DFT results

formula  symmetry  theory  computed band gap [eV]  experimental value
defect chalcopyrite mercury gallium selenide  -  an optimally tuned hybrid with spin-orbit coupling  2.01  band gap = 1.95 eV
rhombohedral calcium zirconium borate  R-3c  DFT-HSE06  6.33  -
rock-salt CsH  Fm-3m  DFT-HSE06  3.21  band gap = 4.4 eV (at zero pressure)
orthorhombic thallium tellurite  Pmn2₁  DFT-r2SCAN  2.29  -
orthorhombic cesium tetrachlorogallate  Pnma  DFT-HSE06  6.15  -
GaAlSiO4  Pna21  DFT-r2SCAN  3.28  -
indium(III) antimonide-I  -  DFT-HSE06  0.37  band gap = 0.17 eV (sphalerite, 300 K, direct)
CaAuP  P63/mmc  DFT-r2SCAN  0.00  -
orthorhombic SnZnAg₂O₄  Pna2₁  r2SCAN+rVV10  0.29  -
monoclinic AlCuBr₂Cl₂  C2  r2SCAN+D4  3.05  AlCuBr2Cl2 (alloy, P-42c): optical gap = 4.39 eV (diffuse reflectance onset)
tetragonal carbon tetraiodide  I-42m  DFT-HSE06  1.84  -
hexagonal Pb₂BaCl₆  P-62m  DFT-HSE06  4.21  -
Na4Li3Mo3O12Cl  P-43n  DFT-r2SCAN  5.11  -
monoclinic vanadium dioxyfluoride  Cc  DFT-HSE06  2.97  -
PbFCl-type barium fluoride bromide  -  GW (G₀W₀@r2SCAN)  7.78  band gap = 8.3 eV (excitation spectrum threshold)
Li3AlCl6  R3  r2SCAN+rVV10  5.81  -
monoclinic Hf₂AgNa₃O₆  C2/m  DFT-r2SCAN  2.98  -
monoclinic BiLiO₂  P2₁/m  r2SCAN+D4  1.51  -
triclinic ZrS₃C₂N₂  P1  r2SCAN+rVV10  1.35  -
orthorhombic Sn₃Sr₂Li  Cmcm  r2SCAN+rVV10  0.00  -
LiAlI4  I-4  DFT (LDA)  3.32  -
rhombohedral WMgC₂  R-3m  DFT-r2SCAN  0.00  -
cubic GaAgTl₂F₆  Fm-3m  DFT-HSE06  4.57  -
rhombohedral CoAgK₂F₆  R-3  DFT-HSE06  3.67  -